First-principles data

pyrochlore Y2Hf2O7 (space group Fd-3m) by PBE0 => calculated bandgap energy 5.54 eV
Y3IrO6 (space group R-3, #148) by HSE06 hybrid DFT => calculated minimum direct band gap 3.92 eV, calculated density 6.75 g cm⁻³, decomposition energy ΔE_d (compound minus competing phases) 40 meV/atom
epsilon-Au3In by r2SCAN meta-GGA => atomic volume 18.4 Å3/atom [experiment: volume 17.98 Å³/atom (diffraction)]
Rh6Zn5Ga (space group Cmmm, #65) by phonons alone in r2SCAN, at 300 K => r2SCAN electron mean free path at room temperature, including any spin-orbit correction 21.8 nm, intrinsic (phonon-limited) resistivity ρ_e-ph at room temperature (r²SCAN plus SOC correction, if any) 4.22 μΩ·cm
K2Mg3SiP4 (space group C222) by strained cells' stresses (r2SCAN) => longitudinal elastic constant c_l (input to AMSET) 48 GPa
Hf2GaN (space group P63/mmc, #194) by r2SCAN meta-GGA => √⟨v_F²⟩ 6.17 10⁵ m/s, a-axis plasma frequency 4.65 eV, Drude plasma frequency for E ∥ b 4.65 eV, plasma frequency along the c axis 3.77 eV
Sr2CaO3 (space group P-3m1, #164) by HSE06 hybrid DFT => calculated bandgap energy 4.87 eV
NaCl-type ScBi by r2SCAN meta-GGA => calculated density 7.75 g cm⁻³, decomposition energy ΔE_d (compound minus competing phases) 10 meV/atom, density of states at the Fermi energy 0.15 per eV per atom
ilmenite-type CuVO3 (space group R-3) by AMSET without the carriers' screening of phonons (r2SCAN's bands fitted to HSE06's, with spin-orbit coupling) => Fröhlich scattering fraction for electrons in the impurity-free crystal at 900 K 87 %, ratio of the maximum n-type power factor along the best axis to the worst-axis power factor at the same carrier concentration (AMSET, 900 K) 2.3, peak n-type thermoelectric power factor S²σ at 900 K along the most favorable axis, from AMSET 17.2 μW/(cm K²), electrical conductivity at an electron concentration of 10¹⁹ cm⁻³ and 900 K (AMSET) 3 S/cm, electron mobility at n = 10¹⁹ cm⁻³ and 900 K (AMSET) 2 cm²/Vs
NdCF (space group C2/m), (001) surface by r2SCAN+rVV10 => surface formation energy 0.66 J/m2
LiY2TlO (space group P4/mmm, #123) by r2SCAN meta-GGA (remark: without scattering by electrons; metallic, and in good metals electrons carry most of the heat; the lattice part leaves out scattering by electrons, so may be too high) => BTE-calculated LTC along the a axis at room temperature using r2SCAN 7.21 W m-1 K-1, lattice contribution to the thermal conductivity along b at room temperature (Boltzmann transport, r2SCAN meta-GGA) 7.21 W m-1 K-1, κ_L,c(300 K) from DFT (r2SCAN) + phonon BTE 4.28 W m-1 K-1, isotopically pure average lattice thermal conductivity at room temperature (r2SCAN, BTE) 6.26 W m-1 K-1, largest eigenvalue of κ_lat (r2SCAN, phonon BTE, T = 300 K) 7.21 W m-1 K-1
LaCu2 (space group P6/mmm) by r2SCAN meta-GGA => atomic volume 20.6 Å3/atom [experiment: volume 20.76 Å³/atom (diffraction)]
antifluorite Mg2Ge (space group Fm-3m) by r2SCAN meta-GGA => atomic volume 21.5 Å3/atom
Zn2CoTa2O8 (space group C2/c, #15) by r2SCAN meta-GGA => calculated density 7.77 g cm⁻³, decomposition energy ΔE_d (compound minus competing phases) 17 meV/atom, energy of cohesion 5.92 eV per atom
half-Heusler MgPtSb by phonons alone in r2SCAN, at 300 K => mean free path of conduction electrons at room temperature with the r2SCAN meta-GGA 10.4 nm
Lu2MoO6 (space group C2/c, #15) by r2SCAN meta-GGA => calculated minimum direct band gap 2.05 eV
NaSr3RuO6 (space group R-3c, #167) by r2SCAN meta-GGA => rigidity modulus 60 GPa, elastic modulus 152 GPa
GeSi7 (space group I-43m, #217) by r2SCAN meta-GGA => atomic volume 20.4 Å3/atom
Fe9Ga7O24 (space group P1, #1) by Meep, on r2SCAN+U with the gap of HSE06 => WGP extinction ratio at 193 nm 28.8 dB, WGP transmittance at 193 nm 31 %
CaZnF4 (space group I41/a) by r2SCAN+rVV10 => calculated density 4.03 g cm⁻³, decomposition energy ΔE_d (compound minus competing phases) 14 meV/atom, energy of cohesion 4.68 eV per atom
NaPb3 (space group Pm-3m, #221) by r2SCAN meta-GGA => atomic volume 29.3 Å3/atom [experiment: volume 28.93 Å³/atom (diffraction)]
Sm3Co6Sn5 (space group Immm, #71), gap: HSE06 by Meep, on PBEsol => two-pitch best-focus delta of the mask 8.7 nm, dense-line contrast of the mask 93.5 %
gamma-Ca2SiO4 (space group Pnma) by r2SCAN+U => ε(0) 7.6
MgZnO2 (space group Pmc21, #26) by Boltzmann equation in r2SCAN => wave-like tunneling fraction of the lattice thermal conductivity at room temperature from the Boltzmann transport equation with r2SCAN 0.00 %, ratio of largest to smallest principal lattice thermal conductivity at room temperature from the phonon Boltzmann equation at the r²SCAN level 1.35, minimum over directions of the lattice thermal conductivity κ_l at room temperature from r2SCAN Boltzmann transport 28.41 W m-1 K-1, mean phonon Γ/ω at room temperature (r2SCAN BTE) 0.80 %, orientationally averaged κ_lat at room temperature from r2SCAN 33.1 W m-1 K-1